Calculations on Cu3 Fe2 Mg1 O8 [R-3m] with r2SCAN+U yield a volume of 10.2 Å³ per atom.
Calculations on Ag1 Rh1 Te4 [P21/c] with r2SCAN+rVV10 yield a volume of 25.1 Å³ per atom.
With hybrid DFT (HSE06), we obtain for Cu2MgSiSeS3 [Cm] a volume of 19.7 Å³ per atom.
Calculations on CdGaSbTe [R3m] with HSE06+D3 yield a volume of 30.3 Å³ per atom.
With hybrid DFT (HSE06), we obtain for Mg7 O16 V9 [P-1] a volume of 9.6 Å³ per atom.
With DFT (r2SCAN), we obtain for Ag1 Al1 Mg2 Te4 [I-42m] a volume of 32.4 Å³ per atom.
Calculations on Ba4 Ca1 O15 Zr5 [P4/mmm] with DFT (r2SCAN) yield a volume of 14.7 Å³ per atom.
Calculations on Pt1 Si1 Zr1 [Pnma] with DFT-PBEsol yield a volume of 16.1 Å³ per atom. Experimentally, it has a volume of 16.17 Å³/atom (295 K, diffraction).
With DFT (r2SCAN), we obtain for α-Na2Si2O5 a volume of 13.7 Å³ per atom. Experimentally, Na2Si2O5 (P21/c) has a volume of 13.64 Å³/atom (diffraction).
Calculations on As1 Ca2 O12 W2 Y1 [I41/a] with hybrid DFT (HSE06) yield a volume of 12.5 Å³ per atom. Experiment gives As1 Ca2 O12 W2 Y1 (I41/a) a volume of 12.41 Å³/atom (293 K, diffraction).
With DFT (r2SCAN), we obtain for Bi7 O48 Ru16 Ta1 [P-31m] a volume of 12.4 Å³ per atom.
Calculations on C3 Hf2 Ti2 [C2/m] with DFT (r2SCAN) yield a volume of 13.0 Å³ per atom.
With DFT (r2SCAN), we obtain for Sc2CO [R-3m] a volume of 12.0 Å³ per atom.
With DFT (r2SCAN), we obtain for Ac2 Bi1 O2 [I4/mmm] a volume of 26.1 Å³ per atom.
Calculations on As3 Mg2 P1 Si2 [C2] with DFT (r2SCAN) yield a volume of 22.7 Å³ per atom.
Calculations on Ge2 Ni5 [P63cm] with DFT (r2SCAN) yield a volume of 11.5 Å³ per atom.
With DFT (r2SCAN), we obtain for P3 Sm1 Zn3 [P63/mmc] a volume of 19.7 Å³ per atom.
With DFT (r2SCAN), we obtain for B2 Ir2 Zn1 [I4/mmm] a volume of 11.1 Å³ per atom. When it is measured, the volume is 11.08 Å³/atom (diffraction).
With DFT (r2SCAN), we obtain for EuAuIn2 [Cmcm] a volume of 24.5 Å³ per atom. In the lab, it shows a volume of 24.37 Å³/atom (diffraction).
With r2SCAN+rVV10, we obtain for K1 Mo3 Te3 [P63/m] a volume of 26.4 Å³ per atom.
Calculations on As4 Ba1 Mg5 [P-3m1] with DFT (r2SCAN) yield a volume of 23.9 Å³ per atom.
Calculations on Si1 Ta2 V3 [P63/mmc] with DFT-PBEsol yield a volume of 14.3 Å³ per atom.
With r2SCAN+U+rVV10, we obtain for Mn1 Mo1 O6 Se1 [P21212] a volume of 12.7 Å³ per atom.
With DFT (r2SCAN), we obtain for α-ZrSi [Pnma] a volume of 17.7 Å³ per atom. When it is measured, the volume is 17.41 Å³/atom (diffraction).
Calculations on Cr3Si-type Mo3Os with r2SCAN+rVV10 yield a volume of 15.2 Å³ per atom. When it is measured, the volume is 15.34 Å³/atom (diffraction).
With DFT (r2SCAN), we obtain for P3 W2 [C2/m] a volume of 15.6 Å³ per atom.
Calculations on Be4 Se1 Te3 [P-4m2] with DFT (r2SCAN) yield a volume of 21.2 Å³ per atom.
Calculations on Ti4MoTe4 [I4/m] (no spin) with DFT (r2SCAN) yield a volume of 21.9 Å³ per atom.
With r2SCAN+U, we obtain for Li3Ti2V3O10 [P-1] a volume of 10.1 Å³ per atom.
Calculations on Ca1 O2 Pd1 [C2/m] with DFT (r2SCAN) yield a volume of 13.1 Å³ per atom.
Calculations on C1 Si63 [P-43m] (no spin) with hybrid DFT (HSE06) yield a volume of 19.7 Å³ per atom.
Calculations on La2CdO2Se2 [P42/nmc] with r2SCAN+rVV10 yield a volume of 21.9 Å³ per atom.